First-principles data

rhombohedral CdPb₃Se₄ (R3̄m) / HSE / calculated E_gap 0.82 eV
trigonal AlBPSb (P3m1), +2% isotropic strain within the (0001) plane / SCAN0 / calculated E_gap 2.12 eV
tetragonal AuLa₅S₈ (I4̄) / vdW-DF-cx / calculated E_gap 0.97 eV
rhombohedral LuOPZn (R3̄m) / LDA / calculated E_gap 0.89 eV
orthorhombic TiW₃ (Immm) / HSE / calculated E_gap 0.00 eV
In5P2As2Sb (I-4m2) / HSE / calculated E_gap 0.50 eV
Ga2AsSb (P3m1), at 6 GPa / r2SCAN0 / calculated E_gap 1.15 eV; vs lab value: GaAs0.5Sb0.5 (alloy, F-43m) at ambient pressure: band gap = 0.81 eV
MgTiRhAl (F-43m) / GW (G0W0 from r2SCAN) / calculated E_gap 1.16 eV
hexagonal Al₅C₃N (P6₃mc) / evGW0@r2SCAN / calculated E_gap 1.69 eV; vs lab value: Al5C3N (alloy, P63/mmc): band gap = 2.2 eV
orthorhombic Ag₃AuLa₂ (Pmm2), at 3 GPa / LDA / calculated E_gap 0.00 eV
tetragonal Cr₅V₃ (P4/mmm) / LAK / calculated E_gap 0.00 eV
Mo2S2SeTe (P3m1) / HSE / calculated E_gap 0.00 eV